Calculated properties

At the HSE06 level, ScSnSbTe4 (R3m) (-2% uniaxial deformation along [0001]) shows a calculated direct gap E_g,dir of 0.625 eV.
According to r2SCAN, LiTiRhPb (F-43m) (at 2.5 GPa) (remark: without LO-TO splitting) has an ω_max(Γ) of 390 1/cm.
At the GFN1-xTB (tight binding) level, Pb4MgTeSe4 (I4/m) shows a cell volume per atom of 25.3 Å³ per atom.
According to HSE06, CuInSiTe4 (I-4) has an enthalpy of formation of -0.29 eV per atom.
According to LMBJ, ordered Sc0.5In0.5N (P4mm) has an effective mass of electrons of 0.46 m_e.
According to LDA, Ca6SeS5 (P-62m) has a hole effective mass (harmonic mean over directions) of 0.431 m_e, a modulus of rigidity (Hill average) of 40.95 GPa, a VRH-averaged elastic modulus E of 102.0 GPa, an elastic constant C11 of 112.9 GPa and an elastic constant C12 of 46.59 GPa.
At the SCAN level, Rh2ZnIn (P4/mmm) (-2% biaxial strain in the (110) plane) shows an electronic density of states near the Fermi level (within about 0.2 eV) of 0.295 states/eV per atom and a mean magnitude of the group velocity on the Fermi surface of 6.749 10⁵ m/s.
At the HISS level, stannite-type Cu2ZnGeSe4 (+1% biaxial strain parallel to (001)) shows a calculated direct gap E_g,dir of 1.376 eV, a strain energy per atom of 1.185 meV/atom and an average in-plane stress (σ_xx + σ_yy)/2 (tensile > 0) of 0.867 GPa. In experiments on unstrained Cu2ZnGeSe4 (I-4), the band gap is 1.38 eV (powder, diffuse reflectance).